| Crystal | Symmetry | Case | Theory | Remark | Result | experimental value |
|---|---|---|---|---|---|---|
| ordered Hf$_{0.5}$Ti$_{0.5}$Te$_{3}$ | Pm | - | r2SCAN+rVV10 | - | density of states N(E) averaged over approximately E$_{F}$ ± 0.2 eV 0.258 states/eV per atom; Hill-averaged shear modulus G$_{H}$ 19.91 GPa; Young's modulus E in the Hill approximation 49.74 GPa; Poisson's ratio (Voigt–Reuss–Hill average) 0.249 | - |
| Ta$_{3}$TiW$_{4}$ | P4/mmm | - | DFT-r2SCAN | - | density of states N(E) averaged over approximately E$_{F}$ ± 0.2 eV 0.961 states/eV per atom | - |
| Sn$_{4}$Si$_{3}$C | P3m1 | +0.75% biaxial strain in the (0001) plane | DFT-PBEsol | - | density of states N(E) averaged over approximately E$_{F}$ ± 0.2 eV 0.147 states/eV per atom; strain energy 1.248 meV/atom; avg. in-plane stress (+ = tension) 1.085 GPa | - |
| NbPd$_{2}$ | Immm | -3% biaxial strain in the (100) plane | DFT-PBEsol | - | density of states N(E) averaged over approximately E$_{F}$ ± 0.2 eV 0.602 states/eV per atom; mean magnitude of the group velocity on the Fermi surface 4.997 10⁵ m/s; strain energy 31.08 meV/atom; avg. in-plane stress (+ = tension) -10.39 GPa | - |
| InSbO$_{2}$ | P6$_{3}$/mmc | - | rev-vdW-DF2 | - | density of states N(E) averaged over approximately E$_{F}$ ± 0.2 eV 0.162 states/eV per atom | - |
| Nb$_{2}$MoRu$_{4}$Ag | P4/mmm | - | DFT-r2SCAN | - | density of states N(E) averaged over approximately E$_{F}$ ± 0.2 eV 0.761 states/eV per atom | - |
| CaAu$_{2}$Ag$_{2}$ | I4/mmm | - | DFT (LDA) | - | density of states N(E) averaged over approximately E$_{F}$ ± 0.2 eV 0.353 states/eV per atom | - |
| La$_{2}$Rh$_{2}$Ag | P2/m | -2.4% biaxial strain in the (001) plane | r2SCAN+SOC | - | density of states N(E) averaged over approximately E$_{F}$ ± 0.2 eV 0.512 states/eV per atom | - |
| Sc$_{3}$Pd$_{2}$Mg | P4/mmm | - | rev-vdW-DF2 | - | density of states N(E) averaged over approximately E$_{F}$ ± 0.2 eV 0.744 states/eV per atom | - |
| Sc$_{3}$Co$_{2}$Ga | P4/mmm | -2.4% uniaxial strain along [001] | DFT-PBEsol | - | density of states N(E) averaged over approximately E$_{F}$ ± 0.2 eV 0.502 states/eV per atom; DOS spin polarization near E$_{F}$ 22.51 %; maximum local spin moment 0.545 μ_B; uniaxial stress (tension positive) -2.415 GPa | - |
| BaCuSn | P63/mmc | - | DFT-PBEsol | - | density of states N(E) averaged over approximately E$_{F}$ ± 0.2 eV 0.845 states/eV per atom; Hill-averaged shear modulus G$_{H}$ 17.41 GPa; Young's modulus E in the Hill approximation 46.29 GPa; C$_{11}$ 77.40 GPa; C$_{12}$ 51.49 GPa; C$_{13}$ 25.11 GPa | - |
| RhCu | P4mm | - | vdW-DF | - | density of states N(E) averaged over approximately E$_{F}$ ± 0.2 eV 1.320 states/eV per atom | - |
| HfPt3 | Pm-3m | on the lattice of TiPt3 | MS-PBEl | - | density of states N(E) averaged over approximately E$_{F}$ ± 0.2 eV 0.053 states/eV per atom | - |
| Hf$_{2}$TaNbC$_{4}$ | Cmmm | - | DFT-r2SCAN | - | density of states N(E) averaged over approximately E$_{F}$ ± 0.2 eV 0.270 states/eV per atom | - |
| CaYSb | P4/nmm | - | rev-vdW-DF2 | - | density of states N(E) averaged over approximately E$_{F}$ ± 0.2 eV 1.022 states/eV per atom | - |
| Fe$_{3}$PtPd$_{2}$ | Cmmm | - | DFT-PBEsol | - | density of states N(E) averaged over approximately E$_{F}$ ± 0.2 eV 0.645 states/eV per atom; DOS spin polarization near E$_{F}$ -46.79 %; Hill-averaged shear modulus G$_{H}$ 95.04 GPa; Young's modulus E in the Hill approximation 247.2 GPa; maximum local spin moment 2.943 μ_B; Poisson's ratio (Voigt–Reuss–Hill average) 0.300 | - |
| MgZrFe4 | F-43m | - | optB88-vdW | - | density of states N(E) averaged over approximately E$_{F}$ ± 0.2 eV 0.803 states/eV per atom; DOS spin polarization near E$_{F}$ 5.62 %; maximum local spin moment 1.655 μ_B | - |
| Lu2CS | P63/mmc | on the lattice of Sc2CS | DFT (LDA) | - | density of states N(E) averaged over approximately E$_{F}$ ± 0.2 eV 0.129 states/eV per atom | - |
| FeSnF6 | R-3 | - | MS-PBEl | doubtful: the run may have ended in a false, metastable or unconverged electronic or spin state | density of states N(E) averaged over approximately E$_{F}$ ± 0.2 eV 0.633 states/eV per atom; DOS spin polarization near E$_{F}$ -99.80 % | - |
| CoNi$_{5}$ | P4/mmm | -1.6% uniaxial strain along [110] | DFT-PBEsol | - | density of states N(E) averaged over approximately E$_{F}$ ± 0.2 eV 1.361 states/eV per atom; DOS spin polarization near E$_{F}$ -75.43 %; maximum local spin moment 1.712 μ_B; strain energy 1.544 meV/atom; uniaxial stress (tension positive) -2.946 GPa | - |
| MgMoRu2 | P4/mmm | - | DFT-HSE06 | - | density of states N(E) averaged over approximately E$_{F}$ ± 0.2 eV 0.382 states/eV per atom; mean magnitude of the group velocity on the Fermi surface 4.351 10⁵ m/s | - |
| PtNiSi$_{2}$ | Pmc2$_{1}$ | on the lattice of CoNiSi2 | r2SCAN+SOC | - | density of states N(E) averaged over approximately E$_{F}$ ± 0.2 eV 0.221 states/eV per atom | - |
| Sc$_{3}$SiC | Pm$\bar{3}$m | - | OFR2 | - | density of states N(E) averaged over approximately E$_{F}$ ± 0.2 eV 0.457 states/eV per atom | - |
| hcp indium metal | - | - | DFT-r2SCAN | - | density of states N(E) averaged over approximately E$_{F}$ ± 0.2 eV 0.463 states/eV per atom; free-carrier plasma energy averaged over all directions 10.28 eV; free-carrier plasma energy in the ab plane 9.811 eV; Drude ħω_p (c-axis component) 11.16 eV; direction-averaged resistivity scaling figure of merit (ρ$_{0λ}$) 7.244 10⁻¹⁶ Ω m²; ab-plane ρ × λ 7.934 10⁻¹⁶ Ω m² | In (I4/mmm): plasma energy 10.9 eV (unrestricted Drude plus two-Lorentz fit) |
| VNbMoP3 | R3 | - | WC | - | density of states N(E) averaged over approximately E$_{F}$ ± 0.2 eV 0.502 states/eV per atom | - |
| WCoAl5 | P4/mmm | - | optB88-vdW | - | density of states N(E) averaged over approximately E$_{F}$ ± 0.2 eV 0.625 states/eV per atom | - |
| BaCaZn$_{2}$Pb$_{2}$ | P$\bar{3}$m1 | - | DFT (LDA) | - | density of states N(E) averaged over approximately E$_{F}$ ± 0.2 eV 0.212 states/eV per atom | - |
| Y2Ir2Ag | Immm | - | N12 | - | density of states N(E) averaged over approximately E$_{F}$ ± 0.2 eV 0.518 states/eV per atom | - |
| Ta$_{3}$W$_{2}$V | P4/mmm | - | DFT-PBEsol | - | density of states N(E) averaged over approximately E$_{F}$ ± 0.2 eV 1.013 states/eV per atom | - |
| Co2FeGa | P4/mmm | - | DFT-r2SCAN | - | density of states N(E) averaged over approximately E$_{F}$ ± 0.2 eV 0.423 states/eV per atom; mean magnitude of the group velocity on the Fermi surface 3.759 10⁵ m/s; DOS spin polarization near E$_{F}$ -9.66 %; maximum local spin moment 2.998 μ_B | - |
| Ti$_{2}$PtCuAl$_{2}$ | P$\bar{6}$m2 | - | DFT-PBEsol | - | density of states N(E) averaged over approximately E$_{F}$ ± 0.2 eV 0.825 states/eV per atom; Hill-averaged shear modulus G$_{H}$ 60.73 GPa; Young's modulus E in the Hill approximation 160.8 GPa; C$_{11}$ 277.6 GPa; C$_{12}$ 120.2 GPa; C$_{13}$ 99.39 GPa | - |
| V$_{4}$AuCuC$_{2}$ | P$\bar{6}$m2 | - | SOGGA11 | - | density of states N(E) averaged over approximately E$_{F}$ ± 0.2 eV 0.753 states/eV per atom | - |